Calculations on BiSeO (space group I4/mmm) (uniaxial strain ∥ [001]: -1%) with PBEsol+D3 yield a computed band gap of 0.22 eV. With HSE06, we obtain for dicobalt boride (space group I4/mcm) (+1.6% biaxial strain parallel to (001), zero out-of-plane strain) (remark: without LO-TO splitting) a maximum zone-center phonon frequency (no LO-TO splitting) of 683 cm-1. Calculations on Mg4ZnO5 (space group I4/mmm) (at 3 GPa) with DD-r²SCANH yield a computed band gap of 6.35 eV. Calculations on BiMg2Sr4AsSb2 (space group Pm) (fixed Ba4Mg2BiAsSb2 cell) with PBEsol (remark: without LO-TO splitting) yield a maximum zone-center phonon frequency (no LO-TO splitting) of 253 cm-1. Calculations on In2GaAlSbAs2P (space group Cm) with r2SCAN yield a mean nearest-neighbour (NN) distance of arsenic for a coordination number of 4 of 2.547 angstrom and a mean nearest-neighbour (NN) distance of antimony for a coordination number of 4 of 2.699 angstrom. Calculations on the indium gallium phosphide InGa2P3 (space group I-4m2) (+3% biaxial strain parallel to (001)) with r2SCAN yield a total energy per atom referenced to zero strain of 14.52 meV atom⁻¹ and a mean in-plane stress σ∥ (positive = tensile) of 3.461 GPa. With TM, we obtain for rock-salt ZnS (space group Fm-3m) an average volume per atom of 16.0 Å3/atom. Measurements on ZnS (4-layer polytype, P63mc) find a volume of 19.81 Å³/atom (diffraction). With PBEsol, we obtain for CsGeO6I (space group P312) (remark: doubtful) a directionally averaged hole effective mass (harmonic mean) of 2.777 m0.